Within MACE-MPA-0 (machine-learned potential), Na$_{2}$Pd$_{3}$O$_{4}$ in Immm, no. 71 (+2% [001] uniaxial strain) is found to have a volume of 12.7 Å³/atom. Al3B2As5 in Imm2 (+3% biaxial strain in the (100) plane, other dimensions held) was studied in hybrid DFT (HSE06), where its mean distance to the nearest neighbour equals 2.251 Å, its shortest distance from As to its first shell of neighbours equals 2.144 Å and its longest distance from As to its first shell of neighbours equals 2.511 Å. Ti2Si3 in Fdd2 was studied in rSCAN, where its density of states within about 0.2 eV of the Fermi level equals 0.560 states/eV per atom. Within DFT (PBEsol), SrAgI$_{5}$Br in P1, no. 1 is found to have a mean distance from I to its nearest neighbour of 2.770 Å. gamma-TiCu in P4/nmm, no. 129 (under biaxial strain of +2.4% in the (100) plane) was studied in hybrid DFT (HSE06), where its lowest optical phonon at the zone centre (negative if imaginary) equals 174.5 cm⁻¹. Within DFT (PBEsol), Hf$_{2}$ZnIn in P4/mmm, no. 123 (remark: without LO-TO splitting) is found to have a highest zone-center phonon frequency of 191 cm-1. Within r2SCAN+D3(BJ)-ATM, ordered In$_{0.25}$Ga$_{0.5}$Al$_{0.25}$As in R3m, no. 160 (remark: doubtful) is found to have a mean electronic relative permittivity of 10.98 and a long-wavelength refractive index (mean over directions) of 3.314. PdPtAgGa in I4/mmm, no. 139 was studied in PBEsol+DMFT, where its calculated band gap equals 0.00 eV. Within vdW-DF2, LaCoGa$_{5}$ in P4/mmm, no. 123 is found to have a formation energy of -0.30 eV/atom. cubic boron arsenide in F-43m, no. 216 (+3% [001] uniaxial strain) was studied in PBEsol+D3, where its volume equals 14.0 Å³/atom. As measured, unstrained BAs (F-43m) has a volume of 13.63 Å³/atom (diffraction). 4H-Cu in P63/mmc was studied in hybrid DFT (HSE06) (remark: doubtful), where its mean Fermi velocity equals 14.02 10⁵ m/s. CsRb3AuICl2 in Pm was studied in vdW-DF-cx, where its formation energy equals -1.67 eV/atom. In3BN2P2 in P-4m2 was studied in DFT (r2SCAN) (remark: without LO-TO splitting), where its highest zone-center phonon frequency equals 646 cm-1. ordered Ba$_{2}$Si$_{0.25}$Ge$_{0.75}$O$_{4}$ in Pm, no. 6 was studied in rigid-ion Morse (force field), where its volume equals 17.3 Å³/atom. Within SCAN, CaLa2Mg in P4mm is found to have a density of states within about 0.2 eV of the Fermi level of 1.151 states/eV per atom and a mean Fermi velocity of 3.017 10⁵ m/s. GaSe in Pnnm was studied in hybrid DFT (HSE06), where its calculated band gap equals 1.95 eV. In experiments on GaSe (phase not stated), the band gap is 2.05 eV (298 K).